First-principles data

defect chalcopyrite ZnGa2Se4 in I-4
functional: B3LYP
computed least direct gap: 2.51 eV
expt.: band gap 2.2 eV (defect chalcopyrite, 298 K, approximate)

HfPtSn in F-43m, cubic
functional: HSE06+D3
computed least direct gap: 2.51 eV

Ba$_{3}$Sr$_{2}$Ti$_{5}$O$_{15}$ in C2/m, monoclinic
functional: MS2
computed least direct gap: 2.25 eV
expt.: Ba0.6Sr0.4TiO3 (alloy, Pm-3m): smallest direct gap 3.55 eV (film, optical transmission)

monoclinic GaTe in C2/m
functional: HSE06+D3
computed least direct gap: 1.56 eV
expt.: band gap 1.8 eV (layered, 0 K)

LiSrBO3 in P21/c, on the r2SCAN structure
functional: B3LYP
computed least direct gap: 6.90 eV

rhombohedral tetracesium lead hexabromide, based on the r²SCAN-rVV10 crystal structure
functional: G₀W₀@HSE06
computed least direct gap: 6.38 eV
expt.: optical gap 3.9 eV (Pb2+ A-band transition energy)

SrO2 in I4/mmm
functional: vdW-DF2
computed least direct gap: 2.84 eV

CsGdCdSe3 in Cmcm, on the r2SCAN+rVV10 structure
functional: HISS
computed least direct gap: 3.51 eV
expt.: band gap 2.6 eV (single crystal, (010) face)

InSb$_{2}$Se$_{4}$Br in C2/m, monoclinic, based on the r²SCAN-rVV10 crystal structure
functional: HSE06 with spin-orbit coupling
computed least direct gap: 1.60 eV
expt.: band gap 1.35 eV (UV-vis diffuse reflectance)

CuSO$_{4}$·5H$_{2}$O in P-1, triclinic
functional: r2SCAN0
computed least direct gap: 6.02 eV

CsBiGeS$_{4}$ in P2$_{1}$/c, monoclinic, based on the r²SCAN-rVV10 crystal structure
functional: HISS
computed least direct gap: 3.08 eV

Cs$_{2}$HgSn$_{3}$Se$_{8}$ in P2$_{1}$2$_{1}$2$_{1}$, orthorhombic, based on the r²SCAN-rVV10 crystal structure
functional: G₀W₀@HSE06
computed least direct gap: 2.43 eV
expt.: band gap 1.96 eV (orthorhombic)

romarchite (tin(II) oxide)
functional: RPBE
computed least direct gap: 1.84 eV
expt.: smallest direct gap 2.5 eV

olivine-type cadmium orthogermanate in Pnma, orthorhombic
functional: PBE0
computed least direct gap: 3.54 eV

MoSi2-type OsAl$_{2}$
functional: DFT-LDA
computed least direct gap: 1.22 eV

iron(III) oxychloride in Pmmn, orthorhombic, geometry from r2SCAN+U with rVV10 dispersion
functional: HSE06 hybrid DFT
computed least direct gap: 2.94 eV